Calculated properties

With LAK, we obtain for Li$_{8}$NbO$_{6}$ (R-3) (remark: doubtful: a missing or small moment may come from starting with too little spin, or none) an electronic density of states near the Fermi level (within about 0.4 eV) of 0.382 states/eV per atom.

Calculations on the Pb$_\text{Na}$ defect in Na$_{2}$ThAg$_{2}$Se$_{4}$ (C2/m) (1 out of 8) with DFT-HSE06 yield a calculated maximum gap around the Fermi energy of 1.784 eV and a calculated gap between the highest occupied and lowest unoccupied levels of 0.000 eV.

With rMS-RPBEl, we obtain for Ti substituting for Hf in HfZrCr4 (F-43m) (1 in 4) a substitutional energy of 0.02 eV.

Calculations on the Se$_\text{Te}$ defect (5-fold site) in La$_{4}$Te$_{7}$ (Cmm2) (1 out of 21) with rev-vdW-DF2 (remark: doubtful: it includes the strain energy of another functional's geometry) yield a substitutional energy of -0.51 eV.

Calculations on KMgSbBr$_{5}$Cl (P1) with DFT-HSE06 yield a formation energy from the elements of -1.36 eV/atom.

Calculations on the Nb$_\text{Ta}$ defect in La$_{2}$TaIr$_{3}$Si$_{4}$ (P-4m2) (1 out of 4) with DFT-r2SCAN yield a length of lattice vector a of 4.181 angstrom, a c of 10.47 angstrom, an average distance from the dopant site to its 4 nearest neighbors of 2.582 angstrom and a volume change per atom of 0.068 %.

With HSE12, we obtain for La$_{2}$Cd$_{3}$Ga$_{2}$ (C2/m) a volume of 24.8 Å3/atom.

Calculations on La$_{5}$As$_{2}$P$_{2}$Sb (C2/m) with DFT-PBEsol yield a volume of 28.7 Å3/atom.

Calculations on the V$_\text{Ag}^{0}$ defect in AgCu$_{2}$SbTe$_{4}$ (I-42m) (40-atom cell, chemical potentials of the pure elements) with DFT-HSE06 (remark: doubtful: it includes the strain energy of another functional's geometry) yield a formation enthalpy of 0.89 eV.

Calculations on an atomically thin sheet of WReS$_{4}$ (P-1) (layer number N = 1) with TM yield a conduction band minimum below the vacuum level of 5.63 eV.

With DFT-HSE06, we obtain for the Ru$_\text{Si}$ defect in MgCu$_{2}$SiS$_{4}$ (Pmn2$_{1}$) (1 out of 4) a calculated gap between the highest occupied and lowest unoccupied levels of 1.574 eV.

Calculations on a MgTi(101) slab (P4/nmm) (16.4 Å thick film) with DFT-PBEsol yield a work function φ of 3.65 eV.

With DFT-r2SCAN, we obtain for Ti$_{8}$AlGa$_{5}$ (C2/m) a density ρ of 5.751 g/cm³, a mean NN distance of 2.547 angstrom, a length of lattice vector a of 10.18 angstrom, a unit-cell parameter b of 9.748 angstrom, a c of 5.093 angstrom and an angle between the a and c axes of the conventional cell of 119.9 °.

Calculations on TaW$_{6}$Mo (P4/mmm) with DFT-PBEsol yield an electronic density of states near the Fermi level (within about 0.4 eV) of 0.425 states/eV per atom.

Calculations on As substituting for S (next to 4 Zn) in HgZn2S2Se (R3m) (1 in 8) with DFT-PBEsol (remark: doubtful) yield a cell spin magnetic moment of 0.295 μ_B and a largest local magnetic moment (spin contribution) of 0.036 μ_B.

Calculations on SrCu$_{2}$As$_{2}$ (P4/nmm) with DFT (LDA) yield a calculated bandgap energy of 0.00 eV. Measurements on SrCu2As2 (I4/mmm) find a band gap of 0 eV (a metal, no gap).